DFT results

- monoclinic ordered Ga0.5Al1.5O3 [#8], +1% biaxial strain in the (100) plane: PET-MAD-S 1.6 (machine-learned potential) energy relative to the unstrained cell 1.663 meV/atom, mean in-plane stress, positive in tension 2.837 GPa
- wurtzite AlAs [#186]: CHGNet 0.3.0 (machine-learned potential) volume 23.5 Å³ per atom [lab value: AlAs (F-43m): volume = 22.67 Å³/atom (diffraction)]
- CdHgSTe [Pmm2], +1% biaxial strain in the (001) plane: r2SCAN longest distance from Cd to its first shell of neighbours 2.816 Å, strain normal to the (001) plane -1.467 %
- TiSiO4 [Cmmm]: r2SCAN computed smallest direct gap 1.442 eV